First-principles data

formula & space group & theory & bulk modulus [GPa] & observed \\
\hline
trigonal ordered Si$_{0.5}$Ge$_{0.5}$ & P$\bar{3}$m1 & GFN1-xTB (tight binding) & 76 & - \\
cubic Al$_3$BN$_4$ & P$\bar{4}$3m & PET-OMat-S (machine-learned potential) & 219 & - \\
cubic Mg-Zr compound MgZr$_3$ & Pm$\bar{3}$m & EAM (force field) & 106 & - \\
BaYSiH & P-6m2 & PET-OMat-S (machine-learned potential) & 42 & - \\
CoNi4Cu5 & P-6m2 & EAM (force field) & 129 & - \\
orthorhombic ordered Sn$_{0.25}$Si$_{0.25}$Ge$_{0.5}$ & Pmm2 & LDA & 68 & - \\
fluorite-type SnO2 & Fm-3m & PET-OMat-S (machine-learned potential) & 175 & SnO2 (P42/mnm): bulk modulus = 212.3 GPa (single crystal, 298 K, ultrasonic pulse superposition) \\
wurtzite HgS & - & PET-OMat-S (machine-learned potential) & 50 & HgS (P3221): bulk modulus = 19.4 GPa (powder, high-pressure X-ray diffraction to 20 GPa) \\